Simulation summary

Crystal & Symmetry & Case & Functional & Remark & Result & experiment \\
\hline
δ-GaSe & P63mc & -0.5% uniaxial strain along [11-20] & r2SCAN & - & calculated E$_g$ (direct) 1.473 eV & GaSe (P63mc): band gap 2.3 eV (film, 3 layers, 77 K, scanning tunnelling spectroscopy) \\
orthorhombic ordered PbS$_{0.5}$Se$_{0.5}$ & Pmmm, No. 47 & - & LDA & - & calculated energy gap 0.27 eV & PbS0.5Se0.5 (alloy, Fm-3m): band gap 0.33 eV (300 K) \\
tetragonal CdSiAs$_2$ & I-42d, No. 122 & with the lattice vectors of ZnSiAs$_2$ & HSE06@PBE & - & calculated E$_g$ (direct) 1.854 eV & unstrained CdSiAs2 (chalcopyrite, I-42d): band gap 1.55 eV (at Γ) \\
tetragonal Fe$_2$CoNi & P4/mmm, No. 123 & external pressure of 5 GPa & PBEsol & doubtful & magnetic moment 1.92 μB per atom & - \\
hexagonal Ge$_3$As$_4$ & P6$_3$/m, No. 176 & - & PET-OMat-S (machine-learned potential) & - & volume 27.6 Å3/atom & - \\
tetragonal Zr$_2$Ni & I4/mcm, No. 140 & - & PBEsol & - & lattice constant a 6.421 angstrom; length of lattice vector c 5.150 angstrom; ρ 7.543 g/cc; mean nearest-neighbour distance 2.676 angstrom & a = 6.425, c = 5.299 Å (tetragonal, X-ray diffraction), density 7.234 g/cm³ (single crystal, 293 K) \\
orthorhombic TiTa & Cmmm, No. 65 & - & PET-MAD-S 1.6 (machine-learned potential) & doubtful: it relaxed to a cell whose proportions differ from the given one's by over 8% & energy difference ΔE with respect to the P3m1 phase -71.28 meV atom⁻¹ & - \\
GeSi5N8 & R-3m & - & GLLB-SC & - & calculated E$_g$ (direct) 4.438 eV & - \\
CuAu-type In$_{0.5}$Ga$_{0.5}$As & - & biaxial ε$_∥$ = +1.5%, (001) plane & SCAN & - & volume 25.8 Å3/atom & - \\
Pb2HfSnS6 & Pmm2 & - & LDA & doubtful: it includes the strain energy of another functional's geometry & formation energy from the elements -0.76 eV per atom & - \\
Pb2CuCdO4 & P4/mmm & at 1.5 GPa & LDA & - & DOS near E$_F$ (about ±0.2 eV) 0.112 states/eV per atom & - \\
trigonal ordered MoSe$_{0.5}$Te$_{1.5}$ & P3m1, No. 156 & +1.6% axial strain along [0001] at fixed cross-section & PBE0 & doubtful: the pseudopotential, basis or grid may have caused an error & calculated E$_g$ (direct) 1.980 eV & - \\
PbTiCl$_3$I$_3$ & - & isolated sheet, in-plane ε$_{xx}$ = ε$_{yy}$ = +1.6% & WC & doubtful & conduction band minimum below the vacuum level 5.05 eV & - \\
Si3Ge2Sn & P3m1 & -1.2% biaxial strain in the (10-10) plane & PBEsol & - & DOS near E$_F$ (about ±0.2 eV) 0.100 states/eV per atom; E(ε) − E(0) 3.057 meV atom⁻¹; mean in-plane stress σ$_∥$ (positive = tensile) -1.745 GPa & - \\
alpha-Sn & Fd-3m, No. 227 & - & GFN1-xTB (tight binding) & - & ΔE with respect to the β-tin structure 642.4 meV atom⁻¹ & - \\
hexagonal ordered Ta$_{0.5}$Nb$_{0.5}$C & P-6, No. 174 & - & PBE & doubtful: it includes the strain energy of another functional's geometry & formation energy from the elements -0.12 eV per atom & - \\
orthorhombic NbWO$_4$ & Cmmm, No. 65 & biaxial ε$_∥$ = +1%, (001) plane & PBE & - & longest Nb–X distance (X = first-shell neighbor) 2.099 angstrom; ε$_{zz}$ (z normal to the (001) plane) -0.722 % & - \\
orthorhombic ordered Sc$_{0.5}$Ga$_{0.5}$N & Imma, No. 74 & - & PBEsol & - & relative energy vs. P4/mmm ordering -31.19 meV atom⁻¹ & - \\
hexagonal Fe$_2$CoPd & P-6m2, No. 187 & - & LDA & - & calculated energy gap 0.00 eV & - \\
trigonal VSnS$_4$ & P-3m1, No. 164 & [1-100] axis strained uniaxially by -2% & PBE+D3(BJ) & - & highest spin moment of any atom 1.101 μB; E(ε) − E(0) 3.051 meV atom⁻¹; uniaxial stress (tension positive) -2.461 GPa & - \\
tetragonal Sr$_2$Co$_2$O$_5$ & P4/mmm, No. 123 & FM ordering & PBE & - & DOS near E$_F$ (about ±0.2 eV) 0.652 states/eV per atom; spin polarization ratio near the Fermi energy -87.46 %; highest spin moment of any atom 2.238 μB & SrCoO2.5 (Ima2): ordered moment 3.12 μB (for Co, give or take 0.13, the larger of two, on the octahedral site, at 10 K, by neutron diffraction, on a powder) \\
cubic CsSnBr3 & Pm-3m & - & GW (G0W0 from PBE) & - & calculated energy gap 1.10 eV & - \\
hexagonal ZnS & - & [11-20] axis strained uniaxially by +2.4% & PBEsol & - & E(ε) − E(0) 2.975 meV atom⁻¹; uniaxial stress (tension positive) 2.155 GPa & - \\
monoclinic Na$_2$PtVO$_4$ & C2/m, No. 12 & - & PBE & doubtful & DOS near E$_F$ (about ±0.2 eV) 0.393 states/eV per atom & - \\